Calculated properties

According to PW91, tetragonal Ca3LaGe8 in #115 has a computed band gap of 0.00 eV. According to DFT (PBEsol), alpha-cristobalite SiO2 in P41212 has an energy relative to the C2221 structure of -0.47 meV/atom. According to SevenNet-0 (machine-learned potential), BaAg2S2 in P-3m1 has an energy of formation of -0.90 eV/atom. According to DFT (PBE), L10 MgIn (-2% biaxial strain in the (110) plane) has a lattice constant a of 3.257 Å, a lattice constant c of 4.343 Å, a density of 5.017 g/cm³, a mean distance to the nearest neighbour of 3.133 Å, a shortest distance from Mg to its first shell of neighbours of 3.133 Å and a longest distance from Mg to its first shell of neighbours of 3.257 Å. In the lab, unstrained MgIn (β'', L10, P4/mmm) shows a = 3.24, c = 4.38 Å (approximate composition, stable below about 300 C). At the DFT (PBE) level, monoclinic TiMn2P12 in #15 shows a largest spin moment on one atom of 0.260 μB. According to PET-OMAD-S+D3(BJ) (machine-learned potential), 6H-cadmium(II) iodide in #164 (+3% biaxial strain in the (0001) plane) has an energy relative to the unstrained cell of 8.572 meV/atom and a mean in-plane stress, positive in tension of 1.395 GPa. According to DFT (PBEsol), InP in P4/mmm has a volume of 21.0 Å³/atom. When InP (F-43m) is measured, the volume is 25.27 Å³/atom (diffraction). At the DFT (PBEsol) level, GeSiCSn in Pmn21 shows a volume of 16.8 Å³/atom. At the PET-MAD-S 1.6 (machine-learned potential) level, HfZrC2 in P4/mmm shows a lowest optical phonon at the zone centre (negative if imaginary) of 164.2 cm⁻¹. At the DFT (PBE) level, hexagonal RbSn2AsBr2 in #187 shows a computed band gap of 0.00 eV. At the GFN1-xTB (tight binding) level, trigonal ordered WS0.5Se1.5 in #156 (-3.6% biaxial strain in the (0001) plane) (remark: doubtful: it relaxed to a cell whose proportions differ from the given one's by over 8%) shows a hole mass (harmonic mean over directions) of 0.981 m_e, an energy relative to the unstrained cell of 33.92 meV/atom and a mean in-plane stress, positive in tension of -8.822 GPa. At the DFT-LDA level, a 2D slab of ScSbSeTe2 (on the lattice of AsSbSeTe2) shows an ionization energy of 5.36 eV. According to PET-OMAD-S (machine-learned potential), Sr2TiPbO6 in P4/mmm (at 7.5 GPa) has a volume of 12.8 Å³/atom. According to MACE-MPA-0 (machine-learned potential), orthorhombic InGa2As3 in #44 (+1% biaxial strain in the (010) plane) has a lowest optical phonon at the zone centre (negative if imaginary) of 60.23 cm⁻¹. According to TPSS, orthorhombic PtAgCuAl in #47 (-1% uniaxial strain along [010]) has a computed band gap of 0.00 eV. At the DFT-LDA level, orthorhombic SnZrGe2Se8 in #25 (at 4 GPa) shows a density of states within about 0.4 eV of the Fermi level of 0.447 states/eV per atom. At the DFT (PBEsol) level, tetragonal HfZr2SnO8 in #121 shows a volume of 11.2 Å³/atom. According to HSE06@PBE, orthorhombic Ga2AlAs3 in #44 (+1.6% biaxial strain in the (001) plane, other dimensions held) has a computed smallest direct gap of 1.292 eV. At the DFT (PBE) level, hexagonal TiCu in #187 shows an energy of formation of 0.10 eV/atom. When TiCu (P4/nmm) is measured, the formation enthalpy is -22.25 kJ/mol, or -0.1153 eV/atom (calorimetry). According to SevenNet-0 (machine-learned potential), tetragonal LaRhGe3 in #107 has an energy of formation of -0.77 eV/atom. According to r2SCAN meta-GGA, Al2AsSb in R3m (remark: doubtful: it includes the strain energy of another functional's geometry) has an energy of formation of -0.40 eV/atom. At the DFT-LDA level, cubic Mn3GaN (manganese gallium nitride) in #221 shows a net moment of 0.57 μB/atom. At the SevenNet-0 (machine-learned potential) level, hexagonal Mn2CO in #187 (remark: without LO-TO splitting) shows a top optical phonon of 614 cm-1. At the PW91 level, monoclinic Cu2ZnSnSSe3 in #8 shows a computed band gap of 0.00 eV. In the lab, Cu2ZnSn(S0.25Se0.75)4 (alloy, kesterite, I-4) shows an optical gap of 1.1 eV (film, solar cell absorber, S/(S+Se) ratio by EDS, external quantum efficiency). According to PET-OMat-S (machine-learned potential), monoclinic W2VSi6 in #12 (remark: without LO-TO splitting) has a top optical phonon of 420 cm-1. At the DFT-LDA level, a sheet of W2S3Se (remark: doubtful) shows an ionization energy of 5.58 eV. At the AM05 level, δ-hafnium mononitride shows a density of states within about 0.2 eV of the Fermi level of 0.293 states/eV per atom, a mean Fermi velocity of 11.31 10⁵ m/s, a shear modulus (Hill average) of 167.8 GPa, a Young's modulus (Hill average) of 420.9 GPa, an elastic constant C11 of 629.2 GPa and an elastic constant C12 of 114.0 GPa. Experimentally, it has a shear modulus of 202 GPa (cubic), a Young's modulus of 498 GPa (rock salt, orientation average from single-crystal elastic constants), a C11 of 679 GPa (rock salt) and a C12 of 119 GPa (295 K, neutron scattering). At the PET-OMat-S (machine-learned potential) level, trigonal HfTiNbN3 in #164 (P-3m1 order with 0% unlike pairs) shows an energy relative to the P3m1 order of 12.86 meV/atom. According to DFT (PBE), tetragonal Co2CuAl2 in #139 (remark: doubtful: it includes the strain energy of another functional's geometry) has an energy of formation of -0.24 eV/atom. At the revPBE level, tetragonal Mn2CoPd in #123 shows a computed band gap of 0.00 eV. At the DFT-LDA level, hexagonal ordered W0.75Mo0.25Te2 in #187 shows a mean electron mass of 0.47 m_e. At the r2SCAN meta-GGA level, trigonal TiSiC2 in #156 (+2% biaxial strain in the (0001) plane, other dimensions held) shows a static permittivity of 17.8.